Q: What does PBE+D4 give for γ-Si$_{3}$N$_{4}$?
A: The calculated minimum direct band gap is 3.339 eV.
In the lab, Si3N4 (Fd-3m) shows a band gap of 4.8 eV (cubic spinel, powder, soft X-ray absorption and emission spectroscopy).

Q: What does HSE06@PBE give for β-AgBiSe$_{2}$ (+1.5% uniaxial strain along [0001])?
A: The calculated minimum direct band gap is 1.347 eV.

Q: What does r²SCAN give for TiSiO$_{4}$ in Cmmm, no. 65?
A: The calculated minimum direct band gap is 1.494 eV.

Q: What does PBE+D3(BJ) give for Sb$_{3}$AsSe$_{3}$ in R3m, no. 160 (-2.4% uniaxial strain along [1-100])?
A: The calculated minimum direct band gap is 1.085 eV.

Task: estimate the HSE result for matlockite-type CaHBr (+2% biaxial strain in the (001) plane).
Answer: calculated minimum direct band gap 4.881 eV

Q: What does PBE0 give for CdHgSTe in P3m1, no. 156 (+0.5% uniaxial strain along [0001])?
A: The calculated minimum direct band gap is 0.520 eV.

Q: What does GGA-PBEsol give for In$_{2}$Ga$_{5}$AlN$_{8}$ in Cm, no. 8 (+4.5% biaxial strain in the (100) plane, other dimensions held)?
A: The calculated minimum direct band gap is 0.852 eV.

Task: estimate the DFT-LDA result for ordered Sn$_{0.2}$Si$_{0.8}$C in R3m, no. 160.
Answer: calculated minimum direct band gap 2.671 eV

Q: What does HSE give for InAl2N3 in P3m1?
A: The calculated minimum direct band gap is 2.211 eV.

Task: estimate the GGA-PBE result for sinoite (Si$_{2}$N$_{2}$O) (-1.2% uniaxial strain along [010]).
Answer: calculated minimum direct band gap 4.944 eV

Q: What does GGA-PBE give for HfO2 in Pbca?
A: The calculated minimum direct band gap is 3.988 eV.
As measured, HfO2 (phase not stated) has a smallest direct gap of 5.9 eV.

Q: What does PBEsol+D3(BJ) give for HAlO2 in Pmmn?
A: The calculated minimum direct band gap is 5.327 eV.

Task: estimate the HSE result for Hf$_{2}$ZrTiO$_{8}$ in P2, no. 3.
Answer: calculated minimum direct band gap 4.513 eV

Q: What does DFT-LDA give for In$_{2}$GaYN$_{4}$ in Pm, no. 6?
A: The calculated minimum direct band gap is 0.730 eV.

Task: estimate the GW (G0W0 from PBE) result for ZnO in F-43m.
Answer: calculated minimum direct band gap 1.672 eV
Experiment gives it a band gap of 3.27 eV (zinc blende).

Q: What does PBE+D3(BJ) give for ordered In$_{0.75}$Ga$_{0.25}$P in P3m1, no. 156?
A: The calculated minimum direct band gap is 0.514 eV.
Experimentally, In0.75Ga0.25P (P63mc) has a band gap of 1.6 eV (nanostructure, 10 K, photoluminescence assigned to band-to-band emission).